Computed values

formula; symmetry; case; method; remark; theoretical E_gap [eV]; expt.
Ir3SrB2; P6/mmm; -; LDA (VWN); -; 0.00; -
Sn2SiGe; Imm2; -; LDA; -; 0.00; -
ordered ZnGe0.5Si0.5N2; I-4; biaxial ε∥ = -2%, (001) plane; HSE06; -; 4.19; -
Al3Co4Si4; I-43m; -; MS2; -; 0.00; -
Zn3Sr2BaO6; C2; -; HSE06; -; 3.84; -
ordered GaTe0.5S0.5; P6_3mc; biaxially strained by +2.4% in the (0001) plane, cell otherwise fixed; DSH; -; 1.75; -
TiZr2Se3Te3; P3m1; -; PBEsol+DMFT; -; 0.00; -
YCaB4; P6/mmm; -; PBEsol; -; 0.00; -
ScCl3; Pm-3m; -; HISS; -; 4.78; -
LaGe2; R-3m; -; HSEsol; -; 0.00; LaGe2 (ThSi2 type (tI12), I41/amd): band gap = 0 eV (a metal, no gap)
ordered HfIn0.5Al0.5; I-4m2; -; WC; -; 0.00; -
InBaP; P3m1; -; N12; -; 0.67; -
PtPdCa2H8; C2/m; -; TPSS; -; 1.17; -
LiNbO3-type MgSiO3; -; pressurized to 4.5 GPa; HSE06; -; 7.81; MgSiO3 (enstatite, Pbca) at ambient pressure: band gap = 8.8 eV (300 K, normal-incidence specular reflectance)
ordered Al1.5Ga0.5O3; Pc; -; HISS; -; 7.55; Al1.5Ga0.5O3 (alloy, R-3c): band gap = 7.88 eV (film, XPS energy-loss onset)
AlPd2Nb; P4/mmm; -; HISS+SOC; -; 0.00; -
WCrF6; R-3; -; HSE06; -; 1.74; -
ordered Ba0.5Sr0.5TaO3; P4/mmm; shear strain of +2.4% between the [001] and [110] directions; HSE06; -; 0.00; -
Ga2O3; Ia-3; -; optB88-vdW; -; 2.59; Ga2O3 (beta (monoclinic), C2/m): band gap = 4.7 eV (XPS O 1s energy loss)
SnFeCo2; P4/mmm; -; TM; -; 0.00; -
Ga2AlB3N2P4; Cm; +0.75% biaxial strain in the (001) plane; LDA; doubtful: the gap is so narrow that the bands may be crossed or inverted; 0.09; -
HfAg2BaSe3S; P1; -; r2SCAN; -; 1.28; -
CoYLa; Immm; -; mTASK; -; 0.00; -
SrCa2P2; P-3m1; -; DD-r2SCANH; -; 2.69; -
Ti6CN5; P-31m; -; rSCAN; -; 0.00; -
ordered Mg1.5Zn0.5Ag; Cmmm; -; MS-PBEl; -; 0.00; -
Mg5SSe4; I4/mmm; -1.5% biaxial strain in the (001) plane; GW (G₀W₀@r2SCAN); -; 3.28; -
Al3LiTi2; Cmmm; in the Ti2ZnAl3 lattice; HSE06; -; 0.00; -
Al3CuRu2; Cmmm; -; WC; -; 0.00; -
Y4Sn2N; I4/mmm; -; HSE06; -; 0.00; -
ZnBeSe2; Pmc2_1; -; DD-r2SCANH; -; 3.90; -
TiNbRu4Al2; P4/mmm; -; WC; -; 0.00; -